Computed values

crystal; space group; case; measured; method; remark; volume [Å³ per atom]
Zr2Ir3Cd2; R-3m, #166; -; -; HSE06 hybrid DFT; -; 18.8
HfSn2S4Se2; P-3m1, #164; -; -; rVV10; -; 24.5
ordered AlSe0.25S0.75; Cm, #8; -; -; DFT-LDA; -; 21.6
ordered Cd0.5Hg0.5Se; P3m1, #156; -; -; SOGGA11; -; 32.2
ordered Hf0.5Zr0.5GeSb; Imma, #74; -; -; PET-OMAD-S (machine-learned potential); -; 20.4
scheelite-type yttrium orthovanadate; -; -2% uniaxial strain along [001]; unstrained YVO4 (I41/amd): volume 13.28 Å³/atom (diffraction); DFT-LDA; -; 11.2
HfZrGe; P4/nmm; -; -; DFT (PBEsol); -; 19.4
MoV5; Cmmm; -; -; vdW-DF3-opt2; -; 13.5
GaSiO3; P-31m, #162; -; -; rMS-RPBEl; -; 11.7
ZrMoSi6; P4/mmm; -; -; HISS; -; 14.4
Ba2IrZnO6; Fm-3m, #225; -2% biaxial strain in the (001) plane; -; r2SCAN meta-GGA; not the ground state; 13.1
Sc6Bi2SbS3; C2/m, #12; -; -; r²SCAN+SOC; -; 21.7
MnHfF6; R-3, #148; -; -; r²SCAN+rVV10; doubtful: it relaxed to a cell whose proportions differ from the given one's by over 8%; 14.1
Mg4CuAl; I422, #97; -; -; TM; -; 18.9
Heusler ScPd2Sn; Fm-3m; -; volume 17.19 Å³/atom (diffraction); DFT (PBEsol); -; 17.1
ordered Mg0.5Cd0.25Zn0.25Te0.75Se0.25; Pmm2, #25; -; -; vdW-DF3-opt1; -; 30.5
chalcopyrite silver aluminum selenide; -; -; volume 23.83 Å³/atom (diffraction); r2SCAN meta-GGA; -; 24.6
LaYCuZn; P4mm, #99; -; -; N12; -; 23.0
NiAu4Ag; P4/mmm, #123; -; -; DFT-LDA; -; 15.6
GaAl2N2As; I-4m2, #119; -; -; DFT-LDA; -; 13.8
Sn5Si7; Cm; at 1.5 GPa; -; PET-OMAD-S (machine-learned potential); -; 26.4
BaLu2Se3; P-3m1, #164; -; -; optB86b-vdW; -; 25.5
In3AlAs4; P3m1; +0.75% biaxial strain in the (0001) plane; -; DFT (PBEsol); -; 27.1
MoRu3Al2; Cmmm; -; -; HSE06 hybrid DFT; -; 13.6